Computed values

In the lab, SnZrS3 (Pnma) shows a band gap of 1.16 eV (powder, optical measurement). vdW-DF2 gives SnZrS3 in Pnma, #62 a calculated minimum vertical gap between the valence and conduction bands of 1.33 eV.
HLE17 predicts that KInTe2O6 in Pnma, #62 (on the r2SCAN structure) has a calculated minimum vertical gap between the valence and conduction bands of 3.70 eV.
Experimentally, KH3Se2O6 (Pbcn) has an optical gap of 4.88 eV (single crystal, 293 K, optical absorption edge). DFT (PBE) predicts that KH3Se2O6 in Pbcn has a calculated minimum vertical gap between the valence and conduction bands of 4.68 eV.
When CdIn2Te4 (I-4) is measured, the smallest direct gap is 1.25 eV (293 K, unpolarized, optical absorption). MS2 gives defect chalcopyrite cadmium indium telluride in I-4, #82 a calculated minimum vertical gap between the valence and conduction bands of 1.11 eV.
HSE06+D3 gives cesium thiocyanate in Pnma, #62 a calculated minimum vertical gap between the valence and conduction bands of 5.49 eV.
Experimentally, CuCsS6 (P-1) has a band gap of 2.2 eV. mTASK gives CuCsS6 in P-1, #2 (on the r2SCAN+rVV10 structure) a calculated minimum vertical gap between the valence and conduction bands of 1.74 eV.
TASK gives cesium tin triiodide in Pnma, #62 (on the r2SCAN+rVV10 structure) (remark: it relaxed far from the starting structure) a calculated minimum vertical gap between the valence and conduction bands of 1.29 eV.
In the lab, NaF (Fm-3m) shows a band gap of 11.5 eV. G0W0 from HSE06 gives rock-salt NaF in Fm-3m (on the r2SCAN structure) a calculated minimum vertical gap between the valence and conduction bands of 12.37 eV.
r2SCANh predicts that calcium metatantalate in Pnma, #62 has a calculated minimum vertical gap between the valence and conduction bands of 4.96 eV.
PBE0 predicts that KSbSe2 in P-1, #2 (on the r2SCAN+rVV10 structure) has a calculated minimum vertical gap between the valence and conduction bands of 2.77 eV.
r2SCAN0 gives Bi2Ba3TeO9 in P-3c1, #165 (on the r2SCAN structure) a calculated minimum vertical gap between the valence and conduction bands of 4.21 eV.
G0W0 from r2SCAN, plus r2SCAN's shift by spin-orbit coupling gives TeI4 in I41/amd (on the r2SCAN+rVV10 structure) a calculated minimum vertical gap between the valence and conduction bands of 2.38 eV.
Experimentally, CdP4 (P21/c) has a band gap of 1.15 eV (monoclinic, polycrystal, thermal gap from electrical measurements, resistivity and Hall constant). DFT (PBE) predicts that cadmium tetraphosphide in P21/c, #14 has a calculated minimum vertical gap between the valence and conduction bands of 0.64 eV.
PBE0 predicts that Fe2BP3O12 in P63/m, #176 has a calculated minimum vertical gap between the valence and conduction bands of 4.97 eV.
Experimentally, RbH3Se2O6 (P212121) has an optical gap of 4.84 eV (single crystal, 293 K, optical absorption edge). CAM-B3LYP predicts that RbH3Se2O6 in P212121, #19 (on the r2SCAN structure) has a calculated minimum vertical gap between the valence and conduction bands of 8.90 eV.
PBE0 predicts that Na2Ti2As2O in I4/mmm has a calculated minimum vertical gap between the valence and conduction bands of 1.16 eV.